First-principles data

Within LDA, a neutral Pb-on-S antisite (next to 3 Bi and 3 Pb) in Pb2Bi2S3Po2 in P-3m1 (36-atom cell) (remark: doubtful: the moment doesn't fit the electron count, so bands are partly filled on this k-mesh) is found to have a M_tot per cell of 0.788 μ_B and a highest spin moment of any atom of 0.255 μ_B. Within HISS, a monoclinic ordered In0.8Ga0.2P0.4As0.6(100) slab in C2, no. 5 (film 14.0 angstroms in thickness) is found to have an electron affinity (EA) of 3.4 eV. Substitutional indium on the aluminum site (In(Al)) in trigonal Co2Al2Si in P-3m1, no. 164 (site fraction 1/12) was studied in GGA-PBEsol, where its average DOS within approximately ±0.4 eV of the Fermi level equals 0.591 states/eV per atom. Substitutional sulfur on the nitrogen site (S(N)) (next to 5 Hf and 1 Zr) in orthorhombic Hf5ZrC3N3 in Amm2, no. 38 (dopant: S, 8.33%) was studied in GGA-PBEsol, where its average DOS within approximately ±0.4 eV of the Fermi level equals 0.225 states/eV per atom. Within HSE06+D3(BJ), a neutral He interstitial in InSbCl6 in P312 (24-atom cell) is found to have a calculated largest energy gap near the Fermi level of 3.756 eV and a calculated HOMO-LUMO gap of 3.756 eV. The (010) surface of La2ScTiO6 in P21/c (11.3 Å film) was studied in GGA-PBEsol, where its vacuum work function equals 2.6 eV. monoclinic ordered ZnGa1.5Al0.25In1.25 in C2/m, no. 12 was studied in GGA-PBEsol (remark: doubtful: the cell and its end members may not have kept one structure), where its ΔH_mix relative to Zn2Ga3Al3 (Immm) and Zn2Ga3In3 (Immm) equals 20.41 meV per atom. tetragonal Li2HgBr4 in I-4, no. 82 was studied in GGA-PBEsol, where its bulk modulus equals 12 GPa. Within HSE, tetragonal NbMo8 in I4/mmm, no. 139 is found to have an average DOS within approximately ±0.4 eV of the Fermi level of 0.414 states/eV per atom. Within PET-OMat-S (machine-learned potential), a tetragonal HfTaGe(001) slab in P4/nmm, no. 129 (film 22.2 angstroms in thickness) is found to have a surface energy γ of 1.7 J m⁻². Within HSE, IrPdSi2 in Pmc21 (remark: doubtful: it includes the strain energy of another functional's geometry) is found to have an E_f of -0.8 eV/atom. Within revPBE0, substitutional indium on the tantalum site (In(Ta)) in M'-type YTaO4 (site fraction 1/4) is found to have a calculated largest energy gap near the Fermi level of 3.665 eV, a calculated HOMO-LUMO gap of 2.695 eV, a M_tot per cell of 2 μ_B and a highest spin moment of any atom of 0.677 μ_B. Experiment gives YTaO4 (P2/c) an optical gap of 5.1 eV (at an unstated temperature, from absorption and luminescence, on a powder).